At the r2SCAN level, CaBe5N4 (I-4) shows a computed Eg^dir of 3.76 eV.

At the r2SCAN level, strontium monoaluminate (SrAl2O4) (Pnma) shows a ΔHf of -3.16 eV atom⁻¹. When SrAl2O4 (P21) is measured, the formation enthalpy is -2325 kJ/mol (298 K, Barin's thermochemical tables).

At the r2SCAN level, Y5MnGa3 (P6_3/mcm) shows a V/N of 24.6 Å3/atom.

At the r2SCAN level, Pt3Ga2Si4 (C2/m) shows a ΔHf of -0.55 eV atom⁻¹.

According to r2SCAN, Ti25N26 (R-3m) has a shear modulus of 197 GPa and a tensile modulus of 483 GPa.

According to HSE06, Cs2MgBr2Cl2 (I4/mmm) has a computed energy band gap of 5.29 eV.

According to r²SCAN+rVV10, CsLaThGeS2 (P3m1) has a V/N of 30.9 Å3/atom.

According to r²SCAN+rVV10, ordered CdSe0.8S0.2 (P3m1) has a V/N of 27.7 Å3/atom.